Computed values

Compound, Symmetry, Case, Method, Remark, Result, experiment
In2Al3AsBi4, R3m, in the In2Al3AsSb4 lattice, PET-OMAD-S (machine-learned potential), -, lowest optical phonon at the zone centre (negative if imaginary) 16.85 cm⁻¹, -
ordered Cd0.8Hg0.2Te, Imm2, -, GW (G0W0 from r2SCAN), -, theoretical band gap 1.11 eV, "Cd0.8Hg0.2Te (alloy, F-43m): band gap 1.05 eV (300 K, optical transmission)"
CaSc2Au3, P4/mmm, in the CaY2Au3 lattice, SCAN+rVV10, -, density of states within about 0.2 eV of the Fermi level 0.646 states/eV per atom, -
HfRuIrGa, F-43m, -, PET-OMAD-S (machine-learned potential), -, volume 15.1 Å³ per atom, -
MgGaTlSe2Te2, C2, +1.5% [001]/[010] shear strain, HSE06, without LO-TO splitting, highest zone-center phonon 258 cm⁻¹, -
ordered ZnS0.5Te0.5, P-4m2, -, HSE06, -, volume 24.2 Å³ per atom, -
Sr4PBiO, I4mm, -, r²SCAN, -, volume 29.4 Å³ per atom, -
Sc3Pd2Ga, P4/mmm, -, vdW-DF3-opt1, "doubtful: the average over energy may be far from the value at the Fermi level itself, and can even change the other way", density of states within about 0.2 eV of the Fermi level 0.648 states/eV per atom, -
GdCo2Si2, I4/mmm, -, PBEsol+U, -, magnetic moment 0.00 μB per atom, -
SiS2, Pnnm, -, HSE06, -, volume 16.9 Å³ per atom, SiS2 (I-42d): volume 21.34 Å³/atom (diffraction)
AuMg4, I4/mmm, -, HSEsol, doubtful: it relaxed to a cell whose proportions differ from the given one's by over 8%, theoretical band gap 0.00 eV, -
chalcopyrite-type ZnSnP2, -, "uniaxially strained by +1.6% along [001], zero transverse strain", LDA, -, lowest optical phonon at the zone centre (negative if imaginary) 84.53 cm⁻¹, -
AuPbBi, F-43m, -, AM05, doubtful, density of states within about 0.4 eV of the Fermi level 0.374 states/eV per atom, -
TlCdInI5Br, P1, -, r²SCAN, -, hole mass (harmonic mean over directions) 0.825 m_e; highest zone-centre vibration of the computed cell 151.7 cm⁻¹; energy of mixing from TlCdInBr6 and TlCdInI6 in the P312 structure 0.355 meV/atom, -
TaRhCu2, I-4m2, -, MACE-MPA-0 (machine-learned potential), -, shear modulus (Hill average) 70.05 GPa; Young's modulus (Hill average) 188.8 GPa; elastic constant C11 262.1 GPa; elastic constant C12 190.1 GPa; elastic constant C13 170.8 GPa; elastic constant C33 268.7 GPa, -
L10 AuCu, -, -, TPSS, -, density of states within about 0.2 eV of the Fermi level 0.300 states/eV per atom; mean Fermi velocity 9.436 10⁵ m/s, -